Simulation summary

OsTe2 [Pa-3] / DFT (PBEsol) / ΔH_f: -0.12 eV per atom
Cu3TaTi2 [P3m1] / DFT (PBEsol) (remark: doubtful: it includes the strain energy of another functional's geometry) / ΔH_f: 0.17 eV per atom
MgHgSe2 [P-6m2] / DFT-LDA (remark: doubtful: it includes the strain energy of another functional's geometry) / ΔH_f: -0.62 eV per atom
Al2PdAu [Fm-3m] / DFT-LDA / ΔH_f: -0.63 eV per atom
Cu2S3Sn [Cm], Cm site ordering / revTPSS (remark: doubtful: it includes the strain energy of another functional's geometry) / ΔH_f: -0.19 eV per atom [observed: Cu2S3Sn (phase not stated): formation enthalpy -263.79 kJ/mol (298 K, from measured reaction enthalpy plus reference data)]
InAl5N6 [P3m1] / DFT (PBE) / ΔH_f: -1.04 eV per atom
Ga2Ru2Th [I4/mmm] / DFT (PBEsol) / ΔH_f: -0.49 eV per atom
NbO10PSb2 [Pm] / DFT (PBEsol) / ΔH_f: -1.71 eV per atom
CoRh [P-6m2] / SevenNet-0 (machine-learned potential) / ΔH_f: 0.08 eV per atom
HfNb2TiC4 [C2/m] / DFT (PBEsol) / ΔH_f: -0.82 eV per atom
CaO6Pb2Te [Fm-3m] / DFT (PBEsol) / ΔH_f: -1.64 eV per atom
zincblende Si0.5Ge0.5 / optB86b-vdW (remark: doubtful: it includes the strain energy of another functional's geometry) / ΔH_f: 0.03 eV per atom
ordered Ge0.75Sn0.25 [P3m1] / DFT-LDA / ΔH_f: 0.07 eV per atom
Sn3SiO8 [Cmmm] / DFT (PBE) (remark: doubtful: it includes the strain energy of another functional's geometry) / ΔH_f: -1.79 eV per atom
GeHfO4 [P-3m1], P3m1-type order, 38% pairs of dissimilar atoms / DFT (PBEsol) / ΔH_f: -2.36 eV per atom
O6Sn2TiZr [P4mm] / r2SCAN meta-GGA / ΔH_f: -2.57 eV per atom
AlGaIn2Sb4 [P-42m] / MACE-MPA-0 (machine-learned potential) / ΔH_f: -0.14 eV per atom
HfNbN2 [P-6m2] / DFT (PBE) (remark: doubtful: it includes the strain energy of another functional's geometry) / ΔH_f: -1.45 eV per atom
m-B3Ni4 / DFT (PBE) (remark: doubtful: it includes the strain energy of another functional's geometry) / ΔH_f: -0.26 eV per atom [observed: B3Ni4 (orthorhombic, Pnma): formation enthalpy -179.1 kJ/mol (298 K)]
PdTi3Ge2Si2 [Pm] / revPBE / ΔH_f: -0.35 eV per atom
ordered MoSe1.75Te0.25 [Pm] / PBE+SOC (remark: doubtful: it includes the strain energy of another functional's geometry) / ΔH_f: -0.56 eV per atom
FeOCl, sheet / DFT (PBE) (remark: not the ground state) / ΔH_f: -1.07 eV per atom
ε-NTi2 / DFT (PBEsol) / ΔH_f: -1.49 eV per atom [observed: formation enthalpy -397.4 kJ/mol (handbook value quoted as experimental)]
FePt [Pm-3m] / vdW-DF-cx (remark: not the ground state; doubtful: it includes the strain energy of another functional's geometry) / ΔH_f: -0.03 eV per atom [observed: FePt (P4/mmm): formation enthalpy -45.9 kJ/mol (give or take 0.02)]